{"compound": "IrKS2", "space_group": "R-3m, rhombohedral", "method": "r2SCAN+D3(BJ)", "hole mass (harmonic mean over directions) [m_e]": 0.872}
{"compound": "GaInSSe", "system": "Mg substituting for Ga in a sheet, 1 in every 9 substituted", "method": "GGA-PBEsol", "ionization potential [eV]": 5.84}
{"compound": "Sc6FeSe2", "space_group": "P-62m", "system": "(10-10) surface, 6.3 Å film", "method": "HISS", "remark": "doubtful: it includes the strain energy of another functional's geometry", "surface energy [J/m²]": 0.57}
{"compound": "In5Ga2AlN8", "space_group": "P3m1", "system": "neutral N vacancy (site 7 of 8), 48-atom cell", "method": "DSH", "remark": "doubtful: the moment doesn't fit the electron count, so bands are partly filled on this k-mesh", "theoretical widest gap near the Fermi level [eV]": 1.426, "theoretical gap between filled and empty levels [eV]": 0.000, "net spin moment of the cell [μB]": 0.778, "largest spin moment on one atom [μB]": 0.034}
{"compound": "TiZrBa2O6", "space_group": "P4mm, tetragonal", "system": "neutral Zr self-interstitial, 30-site supercell", "method": "HSE", "theoretical widest gap near the Fermi level [eV]": 2.611, "theoretical gap between filled and empty levels [eV]": 0.578, "net spin moment of the cell [μB]": 2, "largest spin moment on one atom [μB]": 0.704, "measured": "undoped TiZrBa2O6 (alloy, Pm-3m): band gap = 3.3 eV (diffuse reflectance)"}
{"compound": "SnNiPd", "space_group": "P-62m, hexagonal", "system": "(10-10) face, thickness t = 6.1 Å", "method": "SG4", "remark": "doubtful: it includes the strain energy of another functional's geometry", "surface energy [J/m²]": 1.63}
{"compound": "Nb2V2CN3", "space_group": "P3m1", "method": "HISS+SOC", "density of states within about 0.4 eV of the Fermi level [states/eV per atom]": 0.256}
{"compound": "MoW2Nb2Ta", "space_group": "Cmmm, orthorhombic", "system": "(010) face, thickness t = 11.4 Å", "method": "HSE", "density of states within about 0.2 eV of the Fermi level [states/eV per atom]": 0.638}
{"compound": "Cs2GeI4", "space_group": "I4/mmm, tetragonal", "system": "(100) face, thickness t = 5.8 Å", "method": "HSE", "ionization potential [eV]": 5.24}
{"compound": "InCuAuTi", "space_group": "F-43m, cubic", "system": "(110) face, thickness t = 9.0 Å", "method": "EV93", "work function [eV]": 4.01}
{"compound": "Ge7S2Te5", "space_group": "Cm, monoclinic", "system": "Se substituting for Te (site 3 of 5), 1 in every 15 substituted", "method": "r2SCAN+rVV10", "substitution energy [eV]": -0.26}
{"compound": "Pt5Fe4", "space_group": "I4/mmm, tetragonal", "method": "MEAM (force field)", "lowest optical phonon at the zone centre (negative if imaginary) [cm⁻¹]": 91.82}
{"compound": "Ni3N", "space_group": "P6322, hexagonal", "system": "(11-20) face, thickness t = 4.5 Å", "method": "HSE", "work function [eV]": 4.77}
{"compound": "HfTi7N4", "space_group": "Imm2", "method": "r²SCAN", "lattice constant a [Å]": 6.108, "lattice constant b [Å]": 6.989, "lattice constant c [Å]": 7.128, "density [g/cm³]": 6.217, "mean distance to the nearest neighbour [Å]": 2.069, "shortest distance between two atoms [Å]": 2.043}
{"compound": "VNbO4", "space_group": "P-6m2", "system": "neutral O vacancy (4-fold site), 24-atom cell", "method": "EV93", "density of states within about 0.4 eV of the Fermi level [states/eV per atom]": 0.541, "spin polarisation near the Fermi level [%]": 16.45, "net spin moment of the cell [μB]": 3.542, "largest spin moment on one atom [μB]": 1.201}
{"compound": "PtSrH4", "space_group": "Immm, orthorhombic", "method": "vdW-DF3-opt1", "volume [Å³ per atom]": 11.8}